formula & space group & system & method & remark & result & experiment \\
\hline
S3 Se3 Th2 & Pm, no. 6 & - & MACE-MPA-0+D3(BJ) (machine-learned potential) & - & bulk modulus B$_{0}$ 29 GPa & - \\
Mg3 Te4 Zn1 & P$\bar{4}$3m, no. 215 & - & PBE & - & static dielectric constant 9 & - \\
In4AsP2Sb & P-42m & - & PBEsol & - & calculated electronic band gap 0.0 eV & - \\
(11$\bar{2}$0) wurtzite InN surface & P6$_{3}$mc, no. 186 & thickness t = 3.6 Å & PBEsol & doubtful: it includes the strain energy of another functional's geometry & surface energy 1.2 J m⁻² & - \\
Al1 As2 Ga2 P1 & Imm2, no. 44 & - & PBE & doubtful & static dielectric constant 14 & - \\
Tl2PdCl4 & P4/mmm & Pb substituting for Tl, 1 in 8 & PBEsol & - & calculated widest gap in the density of states around E$_{F}$ 0.951 eV; calculated electronic gap between occupied and empty levels 0.000 eV & - \\
(001) Al2 Cu1 Mg1 surface & Cmcm, no. 63 & thickness t = 14.2 Å & MACE-MPA-0 (machine-learned potential) & - & surface energy 1.2 J m⁻² & - \\
cubic BaZrO3 & Pm-3m & Hf substituting for Zr, 1 in 8 & PBE & - & calculated widest gap in the density of states around E$_{F}$ 3.290 eV; calculated electronic gap between occupied and empty levels 3.290 eV & undoped BaZrO3 (Pm-3m): band gap 5.02 eV (powder, diffuse reflectance) \\
(010) Al1 N4 Sc3 surface & C2/m, no. 12 & thickness t = 4.6 Å & HSE03 & - & calculated electronic band gap 1.1 eV & - \\
(101) Cu1 O1 surface & P4$_{2}$/mmc, no. 131 & thickness t = 7.6 Å & PBEsol & - & surface energy 0.8 J m⁻² & - \\
WMo2N3 & P-6m2 & (11-20) surface, 8.5 Å film & PET-MAD-S 1.6 (machine-learned potential) & - & surface energy 2.1 J m⁻² & - \\
Al2 Ga1 O6 Y1 & R3, no. 146 & - & LDA & - & calculated electronic band gap 3.9 eV & - \\
C3 Ge1 & P$\bar{4}$m2, no. 115 & neutral fluorine interstitial, supercell of 32 atoms, under carbon-rich conditions & PBE & doubtful & formation enthalpy 0.7 eV & - \\
Co2 Fe1 Ni1 & P4/mmm, no. 123 & - & PET-OMat-S (machine-learned potential) & - & formation energy 0.0 eV/atom & - \\
(001) Ba1 Ge2 Sn1 surface & Cmcm, no. 63 & thickness t = 10.4 Å & revPBE+D3(BJ) & - & N(E$_{F}$) 0.179 states/eV per atom & - \\
Cd1 Hg4 Te5 & R3m, no. 160 & - & PET-MAD-S 1.6+D3(BJ) (machine-learned potential) & - & single-crystal elastic constant C44 7.98 GPa & - \\
As2 Ga3 In1 Sb2 & Fmm2, no. 42 & - & B3LYP & doubtful: it includes the strain energy of another functional's geometry & alloy formation enthalpy from the P$\bar{4}$m2 parent compounds In$_{2}$AsSb and Ga$_{2}$AsSb 8.529 meV/atom & - \\
BiSbSe3 & R3m & sheet, 1 layer & HSE06@PBE & doubtful & E$_{vac}$ − E$_{CBM}$ 4.7 eV & - \\
YSc2AlN4 & R3m & neutral Al vacancy, 32-atom cell, from the pure elements & SevenNet-0+D3(BJ) (machine-learned potential) & - & formation enthalpy 7.6 eV & - \\
Sb2 Sn1 Te4 & R$\bar{3}$m, no. 166 & neutral oxygen interstitial, 28-atom simulation cell & r²SCAN+rVV10 & - & largest displacement of a host atom 0.558 Å & - \\
InSb & I-4m2 & Sn substituting for In, under +1% of biaxial strain in the (001) plane, 25% Sn & PBEsol & - & unit cell dimension a 4.658 Å; average of the 4 shortest interatomic distances from the doping site 2.895 Å; relative change in volume per atom 2.479 % & - \\
(100) Ge2 Ni1 Pt1 surface & Pmn2$_{1}$, no. 31 & thickness t = 5.5 Å & SevenNet-0 (machine-learned potential) & - & surface energy 1.0 J m⁻² & - \\
Ga4 S1 Se2 Te1 & P3m1, no. 156 & - & PBE+D3(BJ) & - & volume 25 Å³/atom & - \\
Ga4SeS3 & P3m1 & I substituting for Se, 1 in 4 & PBE+D4 & doubtful: it includes the strain energy of another functional's geometry & ΔE$_{sub}$ 1.4 eV & - \\